Computed values

In3Al5N8 [Cm] by PET-OMat-S (machine-learned potential) => atomic volume 12 Å³/atom
Al5P4As [I-4] by DFT (PBE) => atomic volume 21 Å³/atom
SnSi4Ge4C [Cm] by GFN1-xTB (tight binding) => atomic volume 21 Å³/atom
Cu2MnSnS4 [Fmm2] by MACE-MPA-0 (machine-learned potential) => atomic volume 21 Å³/atom
hexagonal CrSi2 by CHGNet 0.3.0 (machine-learned potential) => atomic volume 12 Å³/atom [measured: volume 12.02 Å³/atom (diffraction)]
Zn2SrN2 [P-3m1] by DFT (PBE) => atomic volume 14 Å³/atom
W2MoO9 [Cmmm] by r2SCAN meta-GGA => atomic volume 15 Å³/atom
Nb2LiNaO6 [R3] by PET-OMat-S (machine-learned potential) => atomic volume 12 Å³/atom
Na4SeS5 [Cm] by r2SCAN meta-GGA => atomic volume 22 Å³/atom
Ni3Pd3CoV [P-4m2] by DFT (PBEsol) => atomic volume 12 Å³/atom
CrB-type PbBa by AM05 => atomic volume 41 Å³/atom
PtAs2 [Pa-3] by DFT (PBEsol) => atomic volume 18 Å³/atom [measured: volume 17.70 Å³/atom (diffraction)]
ZrHfO4 [I4_1/a] by PET-MAD-S 1.6 (machine-learned potential) => atomic volume 11 Å³/atom
TiNbAl6 [Cmmm] by DFT (PBEsol) => atomic volume 16 Å³/atom
Bi2Te3 [R-3m] by SevenNet-0+D3(BJ) (machine-learned potential) => atomic volume 33 Å³/atom [measured: volume 33.95 Å³/atom (diffraction)]
Mo2W2NbTa [Amm2] by SevenNet-l3i5 (machine-learned potential) => atomic volume 17 Å³/atom
orthorhombic tridymite (SiO2) [C222_1] by SevenNet-0+D3(BJ) (machine-learned potential) => atomic volume 15 Å³/atom [measured: volume 15.08 Å³/atom (diffraction)]
hcp Pb [P6_3/mmc] by DFT (PBEsol) => atomic volume 30 Å³/atom [measured: volume 29.31 Å³/atom (diffraction)]
Ga2CdO4 spinel by DFT (PBEsol) => atomic volume 12 Å³/atom
Zn4AgCd3 [Im-3m] by PET-OMat-S (machine-learned potential) => atomic volume 18 Å³/atom
Ag2In [R3m] by DFT (PBE) => atomic volume 20 Å³/atom
SnCdO3 [C2/m] by DFT-LDA => atomic volume 13 Å³/atom
B2 ZnCu by DFT (PBE) => atomic volume 13 Å³/atom [measured: volume 12.77 Å³/atom (diffraction)]
tetragonal WSi2 [I4/mmm] by MACE-MPA-0 (machine-learned potential) => atomic volume 14 Å³/atom [measured: volume 13.48 Å³/atom (diffraction)]
InGaAl2SeS5 [Pm] by PET-OMat-S (machine-learned potential) => atomic volume 25 Å³/atom
rhombohedral AlBiO3 [R3c] by DFT (PBEsol) => atomic volume 11 Å³/atom
TaHfSe4 [P2/m] by rev-vdW-DF2 => atomic volume 23 Å³/atom
ZrHf [P-6m2] by DFT (PBE) => atomic volume 23 Å³/atom
C [Ia-3] by rSCAN => atomic volume 6 Å³/atom [measured: C (Fd-3m): volume 5.67 Å³/atom (diffraction)]
2H-SnS2 by PBE+D3(BJ) => atomic volume 23 Å³/atom
In3ScO6 [R3] by WC => atomic volume 13 Å³/atom
GaInP2 [Cm] by r2SCAN meta-GGA => atomic volume 23 Å³/atom